Simulation summary

According to r2SCAN+rVV10, HgIn₂SnBr₄ [C2/m] has a first-neighbor distance r(Sn–Br) of 2.95 Å, a first-neighbor distance r(In–Br) of 3.11 Å and a first-neighbor distance r(Hg–In) of 3.21 Å.
At the DFT-r2SCAN level, MgPtCuZn [F4̄3m] shows a cell volume per atom of 14.3 Å³ per atom.
According to DFT-r2SCAN, K₃Cd₂PdF₉ [P3̄m1] has an electron effective mass for density of states calculations of 3.0 m₀, a NC (300 K) of 1.3e+20 cm^-3, an energy of the next same-spin conduction band above the lowest conduction band of 0.15 eV, a mh* of 3.1 m₀, a density of states effective mass of holes of 7.6 m₀ and an effective density of states at the valence band edge at 300 K of 5.2e+20 cm^-3.
At the r2SCAN+rVV10 shifted to the HSE06 gap level, Ca₃SbP [R3c] shows an ordinary refractive index at 589 nm of 3.46 and a nc(589 nm) of 3.51.
According to DFT-r2SCAN, Mg₂NiPt [Cmmm] has a PDOS(EF) of nickel 3d orbitals per eV per atom of Ni of 0.30 and a PDOS(EF) of platinum 5d orbitals per eV per atom of Pt of 0.087.
According to r2SCAN+rVV10, LaSbS [P4/nmm] has an occupation n_3p per S atom of 4.6 and a band center ε_3p − EF of occupied S states of -3.15 eV.
Experiment gives RbI (Fm-3m) a band gap of 5.8 eV. At the DFT-HSE06 level, B2 RbI shows a computed energy gap of 4.56 eV.
According to DFT-r2SCAN, Sr₂CaTaO₆ [P2₁/c] has a normalized volume derivative of the magnetic moment, (V/M)(dM/dV) of 0.22 and a bulk modulus B of 117 GPa.
At the r2SCAN+rVV10 level, LaI2Br [Cmcm] shows an average partial charge on lanthanum by Bader partitioning of 1.91 e, an average partial charge on iodine by Bader partitioning of -0.62 e and an average partial charge on bromine by Bader partitioning of -0.67 e.
According to r2SCAN shifted to the HSE06 gap, Cs₂LiFeH₆ [P3̄m1] has a photon energy hν at the 1 per micron onset of direct absorption of 4.27 eV, a computed absorption onset energy minus bandgap of 0.81 eV, a photon energy hν at the 10 per micron onset of direct absorption of 6.41 eV, a 589 nm absorption coefficient due to k-conserving transitions of 0.00 per μm and a theoretical maximum power conversion efficiency of a 0.5 μm thick solar cell from direct absorption of 0.1 %.
At the DFT-r2SCAN level, Ba₂Mg₁₂Al₇ [P3̄] shows a cell volume per atom of 24.8 Å³ per atom.
According to DFT-r2SCAN, Cr₂AlB₂ [P4/mbm] has a net spin moment of 0.00 Bohr magnetons per atom.